We ran PBE+D3(BJ) on ordered HfS0.4Se1.6 (space group P-3m1, trigonal) (P-3m1 order with 20% unlike pairs) and found that its volume per atom is 23.7 A^3/atom.
We ran PBE+SOC on an atomically thin sheet of NiSe (+1% biaxial strain in its plane) and found that its calculated bandgap is 0.00 eV.
When La2Co3 (space group Cmce, orthorhombic) is calculated with LDA, the N(E) within ~0.2 eV of EF is 0.970 states/eV per atom, the spin polarisation near the Fermi level is -31.86 % and the maximum atom-resolved spin moment is 0.839 Bohr magnetons. Experimentally, it has an ordered moment of 0.35 μB (powder, for Co, neutron diffraction).
When PbNbO3 (space group Pm-3m, cubic) is calculated with PBE, the D_calc is 8.490 g cm⁻³, the mean distance to the closest neighbouring atom is 2.211 Å, the unit-cell edge length a is 4.083 Å and the mean bond length between the Nb site and its 6 nearest neighbours is 2.042 Å.
We ran LDA on Tl (space group P63/mmc) and found that its volume per atom is 27.9 A^3/atom. Experimentally, Tl (P63/mmc) has a volume of 28.57 Å³/atom (297 K, diffraction).
When Ge (space group Ia-3, cubic) is calculated with GFN1-xTB (tight binding), the bulk modulus B is 63 GPa. In experiments on Ge (phase not stated), the bulk modulus is 75.4 GPa (273 K, cubic, from single-crystal elastic constants).
We ran LAK on spinel LiV2O4 and found that its net spin moment is 0.43 Bohr magnetons per atom.
We ran PBE on B6P (space group R-3m, rhombohedral) (at 4.5 GPa) and found that its volume per atom is 8.6 A^3/atom.